CoCu5 (C2/m) / MS2 / electronic density of states near the Fermi level (within about 0.2 eV): 0.349 states/eV per atom / spin polarization near the Fermi level: -15.37 % / highest spin magnetic moment among all atomic sites: 1.764 μB
Cd3Y2O6 (R3m) / DFT-r2SCAN / cell volume per atom: 16 A^3/atom
SnGe12Si (R3m), at 4 GPa / DFT-r2SCAN / cell volume per atom: 22 A^3/atom
tetragonal BeCN2 (I-42d), +1.5% biaxial (001) strain at constant perpendicular cell length / mBEEF / theoretical energy band gap: 5.3 eV
trigonal Mo2W2SeTe7 (P3m1), under uniaxial strain of +1% in the [1-100] direction / evGW0@PBEsol / theoretical energy band gap: 0.9 eV
orthorhombic trifluorophosphine (Ama2), +1.5% biaxial (100) strain at constant perpendicular cell length / GW (G0W0 from r2SCAN) / theoretical smallest direct gap: 10.65 eV
HgO (F-43m) / MACE-MPA-0 (machine-learned potential) / cell volume per atom: 19 A^3/atom [measured: HgO (Imm2): volume 16.13 Å³/atom (diffraction)]
PbGe14Si (P3m1), at 3 GPa / GFN1-xTB (tight binding) / cell volume per atom: 24 A^3/atom
monoclinic cadmium metasilicate, +2% [010] uniaxial strain, lateral dimensions fixed / DFT-r2SCAN (remark: doubtful) / hole effective mass mh* harmonically averaged over directions: 3.106 mₑ
Ti4MoRu3 (P4/mmm) / PET-OMat-S (machine-learned potential) (remark: without LO-TO splitting) / maximum zone-center phonon frequency (no LO-TO splitting): 351 cm-1
orthorhombic Al3CuPtNi (Pmm2), at p = 2.5 GPa / DFT (LDA) / electronic density of states near the Fermi level (within about 0.2 eV): 0.425 states/eV per atom
orthorhombic Al2ZnW (Pmm2) / PET-OMAD-S (machine-learned potential) / formation energy per atom: 0.0 eV per atom
hexagonal Bi2ZnNb6 (P-62m), in the unit cell of Zr6ZnBi2 / DFT-PBEsol / electronic density of states near the Fermi level (within about 0.2 eV): 0.813 states/eV per atom
tetragonal InAu6Pd (I4/mmm) / r2SCAN+D3(BJ)-ATM / formation energy per atom: -0.2 eV per atom
cubic InNi3 (Pm-3m), FM spin arrangement / WC / net spin moment: 0.2 μB/atom
trigonal Pb3Mg3Se5Te (P3m1) / DFT-PBEsol / formation energy per atom: -0.7 eV per atom
hexagonal AlB2As3 (P63mc), in the unit cell of AlB2P3 / DFT-PBEsol / theoretical energy band gap: 0.0 eV
tetragonal CuAg9 (P4/m), (100) biaxial strain, ε = +1.5% / GFN1-xTB (tight binding) / energy relative to the unstrained structure: 2.193 meV atom⁻¹ / average in-plane stress (σxx + σyy)/2 (tensile > 0): 1.182 GPa
orthorhombic C5H5Br2N (Pca21), at p = 1.5 GPa / PET-MAD-S 1.6+D3(BJ) (machine-learned potential) / cell volume per atom: 12 A^3/atom [measured: C5H5Br2N (Pca21) at ambient pressure: volume 13.58 Å³/atom (297 K, diffraction)]
tetragonal MnKCsCl4Br2 (I-4m2) / DFT-HSE06 / net spin moment: 0.3 μB/atom
trigonal PtSnZrS6 (P3m1), (0001) biaxial strain, ε = -0.5% / r2SCAN+D3(BJ) / hole effective mass mh* harmonically averaged over directions: 1.324 mₑ / energy relative to the unstrained structure: 0.676 meV atom⁻¹ / average in-plane stress (σxx + σyy)/2 (tensile > 0): -0.957 GPa
hexagonal In3Pd2Gd (P6/mmm) / DFT-r2SCAN / net spin moment: 1.2 μB/atom
rhombohedral magnesium selenide (R3m) / N12 / hole effective mass mh* harmonically averaged over directions: 0.564 mₑ
tetragonal Zn4Cu3Ag (P4/mmm), under uniaxial strain of +1.5% in the [001] direction / DFT-r2SCAN / cell parameter a: 3.947 Å / c: 6.815 Å / density: 8.760 g cm⁻³ / mean NN distance: 2.575 Å / longest Ag–X distance (X = first-shell neighbor): 2.791 Å
C4N5Te3 (P-1), at 4.5 GPa / MS-PBEl / theoretical energy band gap: 0.0 eV
CaCd (Pnma), on the lattice of CaZn / AM05 / electronic density of states near the Fermi level (within about 0.2 eV): 0.771 states/eV per atom
monoclinic In5BNAs5 (Cm) / PET-OMat-S (machine-learned potential) / cell volume per atom: 24 A^3/atom
trigonal Gd2CN2O2 (P-3m1), (0001) biaxial strain, ε = -0.75% / DFT-PBEsol (remark: doubtful) / hole effective mass mh* harmonically averaged over directions: 2.463 mₑ
rhombohedral zirconium orthogermanate (R-3m) / rigid-ion Morse (force field) / elastic stiffness constant C44: 251.0 GPa / ν_VRH: 0.369 / longitudinal sound velocity vl (polycrystalline): 7.911 km s⁻¹ / transverse sound velocity vt of the polycrystalline aggregate: 3.603 km s⁻¹ / ΘD (elastic): 560.2 K
tetragonal Cd3BeS4 (I-42m), under uniaxial strain of -1% in the [110] direction / PET-OMAD-S (machine-learned potential) / cell volume per atom: 21 A^3/atom
cubic FeCaSrGeO6 (F-43m) / BEEF-vdW / reflectivity at 589 nm: 41.92 % / index of refraction n for 589 nm light: 1.393 / imaginary refractive index (589 nm): 1.966 / index of refraction n for 193 nm light: 1.911 / imaginary refractive index (193 nm): 0.572
Ca6Sc2O (Fm-3m) / DFT-PBEsol / cell volume per atom: 30 A^3/atom